Simulation summary

Within SevenNet-l3i5 (machine-learned potential), In3GaAlAs5 in Cm, #8 is found to have a lowest optical phonon at the zone centre (negative if imaginary) of 51.43 cm⁻¹. 2H-SiC in P6_3mc, #186 (under biaxial strain of -0.75% in the (0001) plane) was studied in PET-OMat-S (machine-learned potential), where its lowest optical phonon at the zone centre (negative if imaginary) equals 256.2 cm⁻¹. SnGeO4 in Cmmm, #65 (+1.5% [010] uniaxial strain) was studied in DFT-PBE, where its lowest optical phonon at the zone centre (negative if imaginary) equals 122.2 cm⁻¹. ZnTiO3 in Pm-3m, #221 (pressure: 8 GPa) was studied in PBEsol+U, where its lowest optical phonon at the zone centre (negative if imaginary) equals -335.4 cm⁻¹. WMoSe4 in P-6m2, #187 (under biaxial strain of +1.2% in the (0001) plane) was studied in PBE+D3(BJ), where its lowest optical phonon at the zone centre (negative if imaginary) equals 27.51 cm⁻¹. Within DFT-PBEsol, Mg4Se3Te in P3m1, #156 (uniaxially strained by +1.6% along [1-100], zero transverse strain) is found to have a lowest optical phonon at the zone centre (negative if imaginary) of 33.86 cm⁻¹, a mean electronic relative permittivity of 5.015 and a long-wavelength refractive index (mean over directions) of 2.239. Within DFT-PBEsol, ω-Ti is found to have a lowest optical phonon at the zone centre (negative if imaginary) of 138.2 cm⁻¹. Within DFT-PBE, NiSi2 in Fm-3m, #225 (-1.2% [001] uniaxial strain) is found to have a lowest optical phonon at the zone centre (negative if imaginary) of 297.0 cm⁻¹. Within DFT-PBE, ZrVSi2 in Pmmm, #47 is found to have a lowest optical phonon at the zone centre (negative if imaginary) of -103.3 cm⁻¹. ZrMo2O8 in P-3m1, #164 (under biaxial strain of +0.75% in the (0001) plane) was studied in PBE+D3(BJ), where its lowest optical phonon at the zone centre (negative if imaginary) equals 41.01 cm⁻¹, its mean electronic relative permittivity equals 4.067, its long-wavelength refractive index (mean over directions) equals 2.017 and its birefringence (extraordinary less ordinary index) equals -0.199. RbNiCl3 in P6_3/mmc, #194 (under biaxial strain of -1.5% in the (0001) plane) was studied in DFT-PBE, where its lowest optical phonon at the zone centre (negative if imaginary) equals 34.58 cm⁻¹. Within PET-OMat-S (machine-learned potential), ZrSi5N8 in I-4, #82 is found to have a lowest optical phonon at the zone centre (negative if imaginary) of 97.23 cm⁻¹. Within PET-OMAD-S (machine-learned potential), MgW2 in Fd-3m is found to have a lowest optical phonon at the zone centre (negative if imaginary) of 109.3 cm⁻¹. Within SevenNet-l3i5 (machine-learned potential), Hf2Ti2CN3 in R-3m, #166 is found to have a lowest optical phonon at the zone centre (negative if imaginary) of 98.10 cm⁻¹. Within DFT-PBE, Ni2FeMo in P4/mmm, #123 is found to have a lowest optical phonon at the zone centre (negative if imaginary) of 136.3 cm⁻¹. LiAlO2 in Cmmm, #65 was studied in SevenNet-l3i5 (machine-learned potential), where its lowest optical phonon at the zone centre (negative if imaginary) equals 103.2 cm⁻¹. Within PET-OMAD-S (machine-learned potential), wurtzite ZnO in P6_3mc, #186 is found to have a lowest optical phonon at the zone centre (negative if imaginary) of 85.81 cm⁻¹. Within MACE-MPA-0 (machine-learned potential), MnPC in Pmm2, #25 is found to have a lowest optical phonon at the zone centre (negative if imaginary) of 36.42 cm⁻¹. Within MACE-MPA-0+D3(BJ) (machine-learned potential), LiInSn2O6 in Pmm2, #25 is found to have a lowest optical phonon at the zone centre (negative if imaginary) of 50.43 cm⁻¹. A free-standing 2D crystal of SnI2 was studied in DFT-PBEsol, where its lowest optical phonon at the zone centre (negative if imaginary) equals 69.47 cm⁻¹. BP in P-6m2, #187 was studied in rev-vdW-DF2, where its lowest optical phonon at the zone centre (negative if imaginary) equals 42.72 cm⁻¹. Within DFT-PBEsol, Pb2ZrTiO6 in R3m, #160 is found to have a lowest optical phonon at the zone centre (negative if imaginary) of -67.20 cm⁻¹, a mean electronic relative permittivity of 6.918, a long-wavelength refractive index (mean over directions) of 2.630 and a birefringence (extraordinary less ordinary index) of -0.095. As measured, PbZr0.5Ti0.5O3 (alloy, P4mm) has a refractive index of 2.54 (film, ellipsometry at 633 nm). As measured, PbZr0.5Ti0.5O3 (perovskite, P4mm) has an electronic permittivity of 5.64 (film, spectroscopic ellipsometry). Within MACE-MPA-0 (machine-learned potential), hcp Au (shear strain of +3.6% between the [1-100] and [0001] directions) is found to have a lowest optical phonon at the zone centre (negative if imaginary) of 37.15 cm⁻¹. GeSnO3 in Amm2, #38 (pressure: 7.5 GPa) was studied in PET-OMat-S (machine-learned potential), where its lowest optical phonon at the zone centre (negative if imaginary) equals -214.8 cm⁻¹. Al2CoCu in P4/mmm, #123 (+2.4% [110] uniaxial strain) was studied in MACE-MPA-0 (machine-learned potential), where its lowest optical phonon at the zone centre (negative if imaginary) equals 122.6 cm⁻¹. CdHgTe2 in P3m1, #156 (uniaxially strained by +1% along [11-20], zero transverse strain) was studied in DFT-PBEsol, where its lowest optical phonon at the zone centre (negative if imaginary) equals 22.84 cm⁻¹. Ti4MoCN4 in R3m was studied in PET-OMat-S (machine-learned potential), where its lowest optical phonon at the zone centre (negative if imaginary) equals 88.65 cm⁻¹. Within MACE-MPA-0 (machine-learned potential), Sr2ZrHfO6 in Amm2, #38 is found to have a lowest optical phonon at the zone centre (negative if imaginary) of 18.71 cm⁻¹. Within PET-OMat-S (machine-learned potential), calcite-type VBO3 in R-3c is found to have a lowest optical phonon at the zone centre (negative if imaginary) of 214.0 cm⁻¹. CsGeBrI2 in Cm was studied in DFT-PBE, where its lowest optical phonon at the zone centre (negative if imaginary) equals 11.84 cm⁻¹. GaAlNP in R3m, #160 (pressure: 2.5 GPa) was studied in PET-MAD-S 1.6 (machine-learned potential), where its lowest optical phonon at the zone centre (negative if imaginary) equals 121.6 cm⁻¹. Within MACE-MPA-0+D3(BJ) (machine-learned potential), Ga2Al2PSb3 in Pm, #6 (under biaxial strain of +2.25% in the (001) plane) is found to have a lowest optical phonon at the zone centre (negative if imaginary) of 51.54 cm⁻¹.